Calculated properties

Compound, Symmetry, System, Theory, Result, measured
Br1 Hg1 I2, P1, -, rVV10, volume per atom 37.6 Å3/atom, -
VGe2 (vanadium digermanide), I4/mmm, -, DFT (r2SCAN), volume per atom 14.5 Å3/atom, -
Bi1 Cu1 Rb2, Cmcm, -, DFT-PBEsol, average electron effective mass 0.18 mₑ, -
Ag2 Te4 Ti1 Zn1, I-4, -, rev-vdW-DF2, calculated smallest direct gap 0.884 eV, -
CsRbNa2Zr2O6, Amm2, -, MACE-MPA-0 (machine-learned potential), formation enthalpy -2.59 eV per atom, -
In2 S2 Se2 Zn1, P1, -, optB88-vdW+U, average electron effective mass 0.15 mₑ, -
Ca3 O7 Ti2, I4/mmm, -, hybrid DFT (HSE06), calculated smallest direct gap 3.889 eV, "Ca3 O7 Ti2 (Cmc21): band gap 3.94 eV (single crystal, 300 K, optical absorption)"
O7 Si2 Sr1 Zr1, C2, "ε_biax = +2% in the (001) plane, all other strains zero", HSEsol, calculated smallest direct gap 6.201 eV, -